DFT results

[PBE] Ni5B (I4/mmm, No. 139): theoretical energy gap = 0.00 eV
[PBEsol] Fe2Co3Ni3 (Fmmm), -4.5% uniaxial strain along [010]: theoretical energy gap = 0.00 eV
[PBE] Al4N3F3 (C2), +2% biaxial strain in the (001) plane, other dimensions held: theoretical energy gap = 2.67 eV
[GW (G0W0 from PBE)] zinc-blende ZnSe (F-43m): theoretical energy gap = 2.40 eV; vs expt.: band gap = 2.58 eV (298 K, direct)
[r²SCAN] TiMoCoAu (P4mm): theoretical energy gap = 0.00 eV
[HSE06@PBE] Al3GaP2As2 (Fmm2, No. 42): theoretical energy gap = 1.93 eV
[LDA] TaTe2 (tantalum(IV) telluride) (R-3m, No. 166): theoretical energy gap = 0.00 eV; vs expt.: TaTe2 (C2/m): band gap = 0 eV (metallic, no gap)
[r2SCAN+rVV10] PtReS4 (P2/m, No. 10), at 1 GPa: theoretical energy gap = 0.00 eV
[PBE0] Ag3ScF2Cl4 (I4/mmm, No. 139): theoretical energy gap = 4.94 eV
[revTPSS] FeCo2Ni (P4mm, No. 99): theoretical energy gap = 0.00 eV
[PBEsol] omeiite (OsAs2) (Pnnm): theoretical energy gap = 0.66 eV; vs expt.: optical gap = 0.9 eV (300 K, direct)
[rSCAN] AlN (aluminium nitride) (P-6m2, No. 187): theoretical energy gap = 0.68 eV; vs expt.: AlN (wurtzite, P63mc): band gap = 6.2 eV (300 K, direct)
[LDA (VWN)] BiSbSe2Te (R3m, No. 160), -1.5% (0001) biaxial strain: theoretical energy gap = 0.31 eV; vs expt.: unstrained BiSbSe2Te (alloy, R-3m): band gap = 0.16 eV (300 K, onset of infrared transmittance)
[r²SCAN] ZrS2, sheet: theoretical energy gap = 1.58 eV
[vdW-DF2] ordered Si0.5Ge0.25Sn0.25 (Cm, No. 8): theoretical energy gap = 0.00 eV
[HSE06@PBE] K3Ta2NbO9 (P4/mmm), +2% biaxial strain in the (110) plane, other dimensions held: theoretical energy gap = 3.39 eV
[PBE0@PBE] MgCdZn2O4 (Pm, No. 6), +4.5% [100]/[010] shear strain: theoretical energy gap = 3.04 eV
[HSE06@PBE] GaAl2N3 (Pm, No. 6), -0.5% [010] uniaxial strain: theoretical energy gap = 4.31 eV; vs expt.: GaAl2N3 (alloy, P63mc): band gap = 4.87 eV (film, optical transmittance and reflectance)
[LDA] AlCl3 (aluminium trichloride) (R-3, No. 148), using the FeCl3 cell parameters: theoretical energy gap = 4.59 eV
[PBE0@PBE] ZrSiO4 (zirconium(IV) silicate) (R-3m, No. 166): theoretical energy gap = 6.26 eV; vs expt.: ZrSiO4 (I41/amd): band gap = 7.1 eV (estimate from synchrotron-excited luminescence spectra)
[r2SCAN+rVV10] Mo (molybdenum): theoretical energy gap = 0.00 eV; vs expt.: band gap = 0 eV (a metal, no gap)
[HSE06@PBE] LaNbO4 (I41/a): theoretical energy gap = 6.18 eV; vs expt.: LaNbO4 (monoclinic fergusonite, C2/c): band gap = 4.35 eV (powder, UV-vis diffuse reflectance)
[PBEsol] Ti3TaSi8 (C222, No. 21): theoretical energy gap = 0.00 eV
[PBE] LiV2O4 (Fd-3m), started as Fd-3m: theoretical energy gap = 0.00 eV